Simulation summary

crystal	symmetry	case	method	remark	volume [Å³/atom]	experiment
monoclinic Ru$_{2}$CuAl$_{6}$	C2/m, No. 12	-	DFT (PBEsol)	-	14	-
trigonal Ga$_{5}$AlN$_{6}$	P31m, No. 157	uniaxially strained by +1% along [11-20]	GFN1-xTB (tight binding)	-	13	-
monoclinic Zn$_{2}$GeSiN$_{4}$	Pc, No. 7	-3% biaxial strain parallel to (010)	PET-MAD-S 1.6 (machine-learned potential)	-	10	-
tetragonal ordered Ba$_{0.8}$Sr$_{0.2}$O	I4/mmm, No. 139	-	SevenNet-0 (machine-learned potential)	-	21	-
monoclinic Ba$_{3}$Cr$_{2}$MnO$_{9}$	C2, No. 5	-	PBE+U	-	14	-
MgAgAs-type LuAuSn	-	-	CHGNet 0.3.0 (machine-learned potential)	-	25	volume = 23.58 Å³/atom (diffraction)
tetragonal ordered Ga$_{0.8}$Al$_{0.2}$As	I-4m2, No. 119	-	GFN1-xTB (tight binding)	-	24	-
cubic cobalt(II,III) oxide	-	uniaxially strained by -0.75% along [001]	DFT (PBE)	doubtful	9	unstrained Co3O4 (Fd-3m): volume = 9.43 Å³/atom (301 K, diffraction)